Formula; Space group; Case; Method; Volume [Å³/atom]; lab value
GaV6Ge; Pm-3; +2% (001) biaxial strain; MACE-MPA-0 (machine-learned potential); 13.7; -
SrIr2; Fd-3m; -3.6% uniaxial strain along [111]; PBE; 19.2; -
AlGaYN3; P3m1; -; PET-MAD-S 1.6+D3(BJ) (machine-learned potential); 10.6; -
SnO2; P6222; -; LDA; 21.8; SnO2 (P42/mnm): volume 11.92 Å³/atom (diffraction)
BaHf3O6; P4/mmm; -; PBEsol; 13.5; -
Ga3Ti2Hf3; P63/mcm; -1.6% (0001) biaxial strain; PET-OMat-S (machine-learned potential); 17.9; -
AlCuPt; P3m1; -; PBEsol; 13.8; -
ordered W0.5Mo0.5; Imma; under uniaxial strain of -2.4% in the [010] direction; PET-MAD-S 1.6 (machine-learned potential); 15.7; -